Simulation summary

CuI [P3m1], sheet, 3 layers | LDA | calculated smallest direct gap: 1.593 eV [measured: bulk CuI (γ, F-43m): band gap 3.1 eV (direct)]
gamma-cesium lead triiodide (010) surface, d_slab = 9.8 Å | HSEsol | calculated smallest direct gap: 3.498 eV
ordered Mg0.5Zn0.5O (110) surface [P4/mmm], d_slab = 6.4 Å | HSE06@PBE | calculated smallest direct gap: 4.223 eV [measured: Mg0.5Zn0.5O (alloy, P63mc): band gap 4.5 eV (film)]
t-zirconium dioxide (100) surface, d_slab = 5.4 Å | HSE03 | calculated smallest direct gap: 3.859 eV [measured: ZrO2 (tetragonal, P42/nmc): smallest direct gap 5.87 eV (film, nanostructure, 5 nm layers in Al2O3 nanolaminate, Al2O3 absorption subtracted, optical transmission and reflection)]
alpha-CdSO4 [Pmn21] | r2SCAN+D3(BJ) | calculated smallest direct gap: 3.897 eV
ordered Sn0.25Si0.75 (010) surface [Fmm2], 4.8-Å-thick slab passivated with hydrogen | rSCAN | calculated smallest direct gap: 2.109 eV
ZrSeS2 [Pm] | LDA | calculated smallest direct gap: 0.775 eV
CuPt-ordered InGaSb2 [R3m], (11-20) surface, 11.2 Å film | PBE0+D4 | calculated smallest direct gap: 1.709 eV [measured: bulk Ga0.5In0.5Sb (alloy, F-43m): band gap 0.34 eV]
rhombohedral Bi2Te3 [R-3m] | HSE06@PBE | calculated smallest direct gap: 0.759 eV [measured: smallest direct gap 0.18 eV]
SnGeSi [Cm] | HSE06 (remark: doubtful: the step to a band edge, which was taken from another method's bands, may not hold here) | calculated smallest direct gap: 0.676 eV
InGaBiI (10-10) surface [P63mc], d_slab = 13.2 Å | PBE | calculated smallest direct gap: 0.355 eV
Cs2ClBr [R-3m], (10-10) surface, 5.9 Å film | HSE06@PBE | calculated smallest direct gap: 5.007 eV